Q: What does r²SCAN+rVV10 give for CaTi2O5 (Pbam)?
A: The mean atomic volume is 12 Å³ per atom.

Q: What does r²SCAN+rVV10 give for ZnSc$_2$O$_4$ spinel?
A: The B$_0$ is 169 GPa.

Task: estimate the Boltzmann equation in r²SCAN+rVV10 result for rock-salt MnO (Fm-3m).
Answer: mode-averaged phonon linewidth normalized by frequency at room temperature in r2SCAN with van der Waals corrections 5.8 %

When ZnS (F-43m) is measured, the volume is 20.51 Å³/atom (diffraction).
Q: What does HSEsol give for zincblende ZnS (F-43m)?
A: The mean atomic volume is 19 Å³ per atom.

Q: What does r2SCAN meta-GGA give for rocksalt BaO (Fm-3m) (temperature: 300, carriers: holes, doping: 19)?
A: The longitudinal elastic stiffness given to AMSET is 126 GPa.

Task: estimate the PBE0 result for Ba$_2$Al$_6$O$_{11}$ (Pnnm) (remark: without LO-TO splitting).
Answer: top zone-centre optical mode 939 1/cm

Q: What does DFT (PBEsol) give for Hf2AlC MAX phase (P63/mmc)?
A: The E$_f$ is -0.7 eV per atom.

Task: estimate the rev-vdW-DF2 result for LiZr$_3$Te$_6$ (P-3m1).
Answer: theoretical density 6.25 g/cm3, energy relative to the most stable decomposition products 9 meV per atom and electronic DOS g(E$_F$) 0.37 per eV per atom

Q: What does r2SCAN meta-GGA give for Tb$_2$NiIr (P2$_1$/m)?
A: The B$_0$ is 96 GPa.

Q: What does DFT (PBEsol) give for Mg$_2$(BO$_3$)F (210) (Pnma)?
A: The ionization potential (IP) is 6.0 eV.

Q: What does DD-r²SCANH with spin-orbit coupling give for ZnAl10O16 (R3m)?
A: The computed VBM–CBM gap is 8.4 eV.

Task: estimate the r2SCAN meta-GGA result for Zr$_4$CN (211) (Imma).
Answer: surface energy γ 2.0 J m-2